DFT results

formula; space group; system; method; result; experiment
LaVO4 (lanthanum vanadate); I41/a, No. 88; -; evGW@r2SCAN; calculated Eg (direct) 6.320 eV; -
Sc3Ag3Te2Se4; C2/m; +2.25% shear strain between [001] and [010]; HSEsol; calculated Eg (direct) 1.752 eV; -
SnPbMgS3; P3m1, No. 156; -; GW (G0W0@HSE06); calculated Eg (direct) 1.077 eV; -
Tl2BaSe2O8; R-3m, No. 166; [0001]–[11-20] shear strain: +5.4%; HSE06; "calculated Eg (direct) 5.565 eV; elastic strain energy 1.398 meV atom⁻¹; shear stress 0.461 GPa"; -
AgLaPbSe3; P21/m, No. 11; same cell size and shape as BaLaAgSe3; PBEsol; calculated Eg (direct) 1.188 eV; -
MgTlSbBr6; P312, No. 149; -; WC; calculated Eg (direct) 2.740 eV; -
VInMg2O6; R3, No. 146; -; DSH; calculated Eg (direct) 4.250 eV; -
hexagonal molybdenum ditelluride; -; [1-100]–[0001] shear strain: +2.25%; TASK; calculated Eg (direct) 1.148 eV; unstrained MoTe2 (P63/mmc): smallest direct gap = 1.06 eV (spectroscopic ellipsometry)
ordered Cd0.125Zn0.875O; P3m1, No. 156; -; r2SCAN; calculated Eg (direct) 0.974 eV; -
PtNaO6I; P312, No. 149; -; HSE06; calculated Eg (direct) 3.729 eV; -
C11H7N; P21; at 3 GPa; N12-SX; calculated Eg (direct) 3.333 eV; -
Rb3CsP2Br10; Pmm2, No. 25; -; HSE06; "calculated Eg (direct) 3.415 eV; polycrystalline shear modulus in the Voigt-Reuss-Hill approximation 5.12 GPa; Hill-averaged Young's modulus 12.96 GPa; ν_VRH 0.266; longitudinal acoustic velocity (polycrystalline average) 2.167 km s⁻¹; transverse elastic wave velocity in the polycrystal 1.223 km s⁻¹"; -
SrPbF6; R-3; -; GLLB-SC; calculated Eg (direct) 5.918 eV; -
C18H14O2Se2; P-1, No. 2; same cell size and shape as C18H14O2S2; HSE06+D3; calculated Eg (direct) 1.649 eV; -
C4H5BrN2O; P-1, No. 2; 3 GPa; HSE12+SOC; "calculated Eg (direct) 5.014 eV; hole eff. mass (directional harmonic avg.) 2.266 m₀"; -
C10H2F4O2Se; P-1, No. 2; -; GAM; calculated Eg (direct) 2.798 eV; -
Ba2InKBr6; R3, No. 146; -; HSE06; calculated Eg (direct) 4.526 eV; -
Ca6SO2I6; P-31m, No. 162; -; HSE06+D3(BJ); "calculated Eg (direct) 3.655 eV; hole eff. mass (directional harmonic avg.) 0.543 m₀; polycrystalline shear modulus in the Voigt-Reuss-Hill approximation 15.06 GPa; Hill-averaged Young's modulus 38.82 GPa; elastic constant C11 65.76 GPa; elastic constant C12 29.13 GPa"; -
Pd2Si5GeP4; P1, No. 1; under uniaxial strain of -4.5% in the [010] direction, other dimensions fixed; PBEsol0; calculated Eg (direct) 2.039 eV; -
ZnMg2S2Se; I4mm, No. 107; -; r2SCAN; calculated Eg (direct) 2.114 eV; -
Zn4MgSe4Te; Imm2, No. 44; under biaxial strain of -2.4% in the (001) plane; BLYP; calculated Eg (direct) 1.283 eV; -
Li2Si3O7 (lithium trisilicate); Pbcm, No. 57; uniaxial strain ∥ [100]: +1.6%; r2SCAN+rVV10; calculated Eg (direct) 5.946 eV; -
CsY2Br7; Cmmm; -; PBEsol; calculated Eg (direct) 2.829 eV; -
Ag2Ba2S2Se; C2/m, No. 12; -; r2SCAN; calculated Eg (direct) 1.521 eV; -